Calculated properties

- NaNbTe₂ (space group P-6m2): PET-OMat-S (machine-learned potential) stiffness matrix element C44 13.65 GPa, Poisson's ratio from the Hill-averaged bulk and shear moduli 0.295, aggregate compressional wave velocity V_P 3.564 km s⁻¹, polycrystalline shear wave velocity 1.922 km s⁻¹, Debye characteristic temperature from elastic data 215.1 K
- Rb₄HICl₂ (space group Cmmm): r2SCAN meta-GGA enthalpy of formation -1.62 eV per atom
- MgSn₅ (space group P-6m2): DFT (PBEsol) V/N 25.5 A^3/atom
- NaSrLaBr₆ (space group P3): DFT (PBEsol) (remark: doubtful) average electron effective mass 6.15 m0
- BaPtTlSn₂ (space group Imm2): r²SCAN+SOC average DOS within approximately ±0.2 eV of the Fermi level 0.422 states/eV per atom
- MgZn4Se5 (space group I-4m2): HSE06 hybrid DFT enthalpy of formation -0.98 eV per atom
- Lu₅In (space group P4/mmm): r2SCAN meta-GGA enthalpy of formation -0.16 eV per atom
- Pb2Sn2HgS5 (space group Cm), +0.75% biaxial strain in the (010) plane: HSE06 hybrid DFT longest S bond length in the first coordination shell 3.209 angstrom, ε_zz (z normal to the (010) plane) -0.439 %
- rock-salt SrO, +1.5% uniaxial strain along [001]: r2SCAN meta-GGA V/N 17.4 A^3/atom; vs expt.: unstrained SrO (Fm-3m): volume = 14.99 Å³/atom (diffraction)
- rock-salt BaO (space group Fm-3m), -2.4% biaxial strain in the (001) plane: r2SCAN meta-GGA E_strained − E_unstrained 12.25 meV per atom, average in-plane normal stress (+ tensile, − compressive) -4.080 GPa
- WHfTiO₆ (space group P312): HISS (remark: doubtful) calculated electronic band gap 1.27 eV
- Ga3AlBP5 (space group R3m), -1.5% uniaxial strain along [11-20]: r2SCAN meta-GGA V/N 18.5 A^3/atom
- Mg3STe2 (space group P-3m1), +2% biaxial strain in the (10-10) plane: HSE06 hybrid DFT V/N 23.7 A^3/atom
- ScAlSi (space group Cmcm): HSE06 hybrid DFT Debye characteristic temperature from elastic data 615.4 K
- TiAuGa (space group F-43m): PET-OMat-S (machine-learned potential) bulk elastic modulus 116 GPa
- YTi₂N₃ (space group P-3m1): HISS average DOS within approximately ±0.2 eV of the Fermi level 0.267 states/eV per atom, shear modulus (VRH average) 166.4 GPa, VRH-averaged elastic modulus E 412.7 GPa, stiffness matrix element C11 451.8 GPa, stiffness matrix element C12 124.7 GPa, stiffness matrix element C13 187.2 GPa
- Hg5Cu (space group P4/mmm): DFT (PBEsol) enthalpy of formation 0.08 eV per atom
- Ca₆Mg₂C (space group Fm-3m): DFT (PBEsol) (remark: without LO-TO splitting) highest phonon wavenumber at q = 0 (without LO–TO splitting) 387 cm⁻¹
- Sr2BiF2 (space group I4/mmm): SevenNet-0 (machine-learned potential) (remark: without LO-TO splitting) highest phonon wavenumber at q = 0 (without LO–TO splitting) 257 cm⁻¹
- CsNaCl₂ (space group P4/nmm): DFT (PBEsol) average electron effective mass 0.40 m0
- Mg9CdIn2 (space group P-3m1): HISS average DOS within approximately ±0.4 eV of the Fermi level 0.358 states/eV per atom
- SrGdO₄ (space group Cm), on the lattice of SrLaO4: MACE-MPA-0 (machine-learned potential) lowest optical-branch frequency at the BZ center (negative for an imaginary mode) 81.61 cm⁻¹
- Mo₂GaC MAX phase: r2SCAN meta-GGA room-temperature resistivity 32.5 μΩ·cm
- MoIrPt₈ (space group P4/m): DFT (PBEsol) V/N 14.9 A^3/atom